First-principles data

ordered SnMoS₀.₅Se₃.₅ [P3m1], +0.8% equibiaxial strain in (11-20) / rev-vdW-DF2 / a-axis lattice constant: 3.489 angstrom / length of lattice vector c: 26.21 angstrom / density: 6.129 g/cm3 / mean nearest-neighbour distance: 2.643 angstrom / minimum distance from Mo to its nearest neighbors: 2.478 angstrom / first-shell Mo bond distance (max.): 2.600 angstrom
Os₂Gd₃Ge₃ [Cmcm] / PBE+U / a-axis lattice constant: 4.313 angstrom / b-axis lattice constant: 11.01 angstrom / length of lattice vector c: 14.06 angstrom
VK₃F₈ [Cmcm] / PBE+U / a-axis lattice constant: 8.344 angstrom / b-axis lattice constant: 16.19 angstrom / length of lattice vector c: 7.133 angstrom
Li2FeO2F [P-3m1] / PBE+U / a-axis lattice constant: 2.961 angstrom / length of lattice vector c: 14.44 angstrom
PtVS₄ [P2/m] / PBE+D3(BJ) / a-axis lattice constant: 5.121 angstrom / b-axis lattice constant: 3.404 angstrom / length of lattice vector c: 5.976 angstrom / density: 5.967 g/cm3 / mean nearest-neighbour distance: 2.372 angstrom / β (conventional cell): 90.10 degrees
ordered Mo₀.₅W₀.₅S₂ [P-6m2], -1% equibiaxial strain in (0001) / PBE+D3(BJ) / a-axis lattice constant: 3.119 angstrom / length of lattice vector c: 12.14 angstrom / density: 6.622 g/cm3 / mean nearest-neighbour distance: 2.397 angstrom / minimum distance from W to its nearest neighbors: 2.401 angstrom / first-shell W bond distance (max.): 2.401 angstrom
TiWO5 [Amm2], +3% uniaxial strain along [001] / PBE / a-axis lattice constant: 3.774 angstrom / b-axis lattice constant: 3.767 angstrom / length of lattice vector c: 13.23 angstrom / density: 5.503 g/cm3 / mean nearest-neighbour distance: 1.885 angstrom / minimum distance from O to its nearest neighbors: 1.803 angstrom
alumotantite (TaAlO₄), -1% equibiaxial strain in (001) / PBEsol / a-axis lattice constant: 4.430 angstrom / b-axis lattice constant: 11.19 angstrom / length of lattice vector c: 4.808 angstrom / density: 7.582 g/cm3 / mean nearest-neighbour distance: 1.888 angstrom / minimum distance from Al to its nearest neighbors: 1.878 angstrom; vs expt.: TaAlO4 (Pbcn): a = 4.473, b = 11.308, c = 4.775 Å (diffraction, on the paper's own axes); unstrained TaAlO4 (alumotantite, Pbcn): density 7.47 g/cm³